DFT results

Calculations on Nb2WVO8 [Cmm2] with PBEsol (remark: not the ground state) yield a V/N of 11.1 Å³/atom.
With MACE-MPA-0+D3(BJ) (machine-learned potential), we obtain for InGa2Al3As6 [Cm] a V/N of 23.7 Å³/atom.
Calculations on ordered LaMg1.5Cd2.5 [Amm2] with PBEsol yield a V/N of 25.1 Å³/atom.
With PET-OMAD-S (machine-learned potential), we obtain for SiWO4 [Cmmm] a V/N of 9.4 Å³/atom.
With MACE-MPA-0 (machine-learned potential), we obtain for Sc3Zr3FeTe2 [Amm2] a V/N of 21.5 Å³/atom.
Calculations on ordered In0.6Al0.4As0.8P0.2 [Imm2] with SevenNet-0 (machine-learned potential) yield a V/N of 26.3 Å³/atom.
With PBE, we obtain for ordered Ta0.5Nb0.5As0.5P0.5 [P3m1] a V/N of 16.8 Å³/atom.
With r2SCAN+D3(BJ), we obtain for Ga4ScAlN6 [Cm] a V/N of 11.6 Å³/atom.
Measurements on TiO2 (P42/mnm) find a volume of 10.39 Å³/atom (diffraction). With PET-OMat-S+D3(BJ) (machine-learned potential), we obtain for TiO2(B) [C2/m] a V/N of 12.0 Å³/atom.
When La2O2Te (I4/mmm) is measured, the volume is 22.26 Å³/atom (diffraction). With PBEsol, we obtain for La2O2Te (lanthanum oxytelluride) [I4/mmm] a V/N of 21.6 Å³/atom.
As measured, SiC (R3m) has a volume of 10.35 Å³/atom (diffraction). With PET-OMAD-S (machine-learned potential), we obtain for SiC (carborundum) [R-3m] a V/N of 10.9 Å³/atom.
Calculations on MgAl4 [R-3m] with PBE yield a V/N of 17.6 Å³/atom.
With PBEsol, we obtain for HfFeSi [Pnma] a V/N of 14.1 Å³/atom.
Calculations on CsRb6Na5O12 [Pmm2] with MACE-MPA-0 (machine-learned potential) yield a V/N of 19.9 Å³/atom.
With EAM (force field), we obtain for PtPd2 [I4/mmm] a V/N of 14.7 Å³/atom.
With PBEsol, we obtain for ordered Zn0.5Cd0.5O [P-4m2] a V/N of 13.9 Å³/atom.
Calculations on ordered RbCl0.5Br0.5 [P4/mmm] with PET-OMAD-S (machine-learned potential) yield a V/N of 37.7 Å³/atom.
When CdIn2O4 (Fd-3m) is measured, the volume is 13.75 Å³/atom (diffraction). Calculations on spinel CdIn2O4 [Fd-3m] with PBEsol yield a V/N of 14.1 Å³/atom.
Calculations on Sr2FePtO6 [P4/mmm] with PBE yield a V/N of 12.4 Å³/atom.
In the lab, MgTiO3 (R-3) shows a volume of 10.25 Å³/atom (diffraction). With PBE, we obtain for MgTiO3 (magnesium titanium trioxide) [C2/m] a V/N of 10.7 Å³/atom.
With revPBE, we obtain for cubic aluminum monophosphide a V/N of 21.2 Å³/atom.
With PBEsol, we obtain for SrPd2As2 [I4/mmm] a V/N of 19.5 Å³/atom.
With SevenNet-l3i5+D3(BJ) (machine-learned potential), we obtain for BiGaCS [R3m] a V/N of 21.6 Å³/atom.
In the lab, Ag (Fm-3m) shows a volume of 16.87 Å³/atom (diffraction). Calculations on Ag [R-3m] with rev-vdW-DF2 yield a V/N of 17.7 Å³/atom.
Calculations on Sc4CuAgAl2 [P4/mmm] with SevenNet-l3i5 (machine-learned potential) yield a V/N of 19.6 Å³/atom.
Calculations on AgAuS [Cmcm] with PET-OMat-S+D3(BJ) (machine-learned potential) yield a V/N of 19.7 Å³/atom.
Calculations on Si7C [P-43m] with PBE yield a V/N of 17.5 Å³/atom.
Calculations on Cd6Te5Se [P31m] with r2SCAN+D4 yield a V/N of 33.8 Å³/atom.
Calculations on In3Ga2AlN6 [P3m1] with PET-MAD-S 1.6 (machine-learned potential) yield a V/N of 13.3 Å³/atom.
With rev-vdW-DF2, we obtain for MnFeSe2 [P-4m2] a V/N of 18.1 Å³/atom.
With PBEsol+D3(BJ), we obtain for Cd3F2Cl4 [I4/mmm] a V/N of 26.3 Å³/atom.
Measurements on MgAg (Pm-3m) find a volume of 17.64 Å³/atom (diffraction). With PET-OMAD-S (machine-learned potential), we obtain for MgAg [R-3m] a V/N of 18.1 Å³/atom.